Calculated properties

At the DFT (PBEsol) level, the Co_Ge defect in L12 Ni3Ge (substitution level 1/8) shows a ΔE_sub of 2.00 eV. According to vdW-DF2, the Lu_Y defect (next to 6 N and 2 O) in YTaN2O [Pmc2_1] (substitution level 1/8) has a calculated largest energy gap near the Fermi level of 1.544 eV and a calculated energy separation between the highest filled and lowest empty states of 1.544 eV. When undoped YTaN2O (alloy, Pnma) is measured, the band gap is 2.1 eV (diffuse reflectance). At the BLYP level, InAu2SbBi2 [R3m] shows a D(E) averaged from about 0.2 eV below to about 0.2 eV above EF of 0.475 states/eV per atom. At the HISS level, the (10-10) surface of SrAgIn [P-62m] (13.5 Å film) shows a calculated energy band gap of 0.00 eV. According to HSE12s, S substituting for O (5-fold site) in LaFeO3 [Imma] (4.17% S) (remark: doubtful: the run may have ended in a false, metastable or unconverged electronic or spin state) has a M_tot per cell of 36 Bohr magnetons and a maximum atom-resolved spin moment of 4.260 Bohr magnetons. At the PET-OMat-S (machine-learned potential) level, the Rh_Pt defect in L12 TiPt3 [Pm-3m] (substitution level 1/24) shows a ΔE_sub of -0.01 eV. According to TASK, a slab cut parallel to the (110) plane of Rb2TeO2F4 (thickness ≈ 10 Å, indexed as {10-10} in the underlying hexagonal cell, Cs substituted for the outermost Rb) has a calculated minimum direct energy gap of 4.588 eV. At the r²SCAN+D3(BJ)-ATM level, a ScTi3In3(0001) slab [P6_3/m] (slab thickness = 11.7 Å) shows a WF of 4.11 eV. According to HSEsol, a Ni2As(1 1 1) slab [Fm-3m] (slab thickness = 6.2 Å) (remark: doubtful: it includes the strain energy of another functional's geometry) has a surface energy σ of 0.63 J/m^2. According to DFT (PBEsol), a Zr2ZnN(0 0 1) slab [Cmcm] (slab thickness = 8.8 Å) has a surface energy σ of 1.78 J/m^2. At the PET-OMat-S (machine-learned potential) level, a TaVB4(11-20) slab [P6/mmm] (slab thickness = 4.6 Å) shows a surface energy σ of 3.02 J/m^2. At the DFT-LDA level, a neutral Ir vacancy (5-fold site) in NpIr2Si2 [P4/nmm] (40-atom cell) (remark: not the ground state) shows a D(E) averaged from about 0.4 eV below to about 0.4 eV above EF of 1.752 states/eV per atom, a spin polarization around the Fermi energy of 68.42 %, a M_tot per cell of 27.73 Bohr magnetons and a maximum atom-resolved spin moment of 3.323 Bohr magnetons. At the v2-sregTM level, a slab cut parallel to the (001) plane of thorium(IV) carbide (ThC) (~8 Å thick, outermost Th replaced by Zr) shows a WF of 4.21 eV. According to MS-B86bl, the La_Ca defect in Ca2ScRh7P3 [I-4m2] (substitution level 1/4) has a D(E) averaged from about 0.4 eV below to about 0.4 eV above EF of 0.602 states/eV per atom. According to mBEEF, TiCuAgF8 [P3m1] has a heat of formation of -2.41 eV atom⁻¹. At the hybrid DFT (HSE06) level, MnCl2Br2 [P-1] shows a calculated largest energy gap near the Fermi level of 0.911 eV, a calculated energy separation between the highest filled and lowest empty states of 0.911 eV and a maximum atom-resolved spin moment of 3.474 Bohr magnetons. According to PBEsol+D3(BJ), a PuGe3(1 1 1) slab [Pm-3m] (slab thickness = 9.7 Å) (remark: not the ground state) has a spin polarization around the Fermi energy of 68.48 % and a maximum atom-resolved spin moment of 4.785 Bohr magnetons. According to MS-B86bl, a Zr3Au(1 1 0) slab [P4/mmm] (slab thickness = 9.0 Å) has a WF of 3.64 eV. At the hybrid DFT (HSE06) level, a KNaLaNbO5(1 0 0) slab [P4/nmm] (slab thickness = 8.6 Å) shows an E_vac − E_VBM of 5.06 eV. According to MVS, Mg2LaPd [Cmcm] has a D(E) averaged from about 0.2 eV below to about 0.2 eV above EF of 0.481 states/eV per atom. At the PET-MAD-S 1.6+D3(BJ) (machine-learned potential) level, CuAlSeS [P-4] shows a heat of formation of -0.87 eV atom⁻¹. According to DFT (PBEsol), CoAgCu2 [R3m] has a calculated energy band gap of 0.00 eV. At the vdW-DF2 level, a RuIr3Co(1 0 0) slab [C2/m] (slab thickness = 9.7 Å) shows a WF of 4.92 eV. According to DFT (PBEsol), a EuGa4(1 0 0) slab [I4/mmm] (slab thickness = 8.6 Å) has a D(E) averaged from about 0.2 eV below to about 0.2 eV above EF of 1.021 states/eV per atom, a spin polarization around the Fermi energy of 59.78 % and a maximum atom-resolved spin moment of 6.824 Bohr magnetons.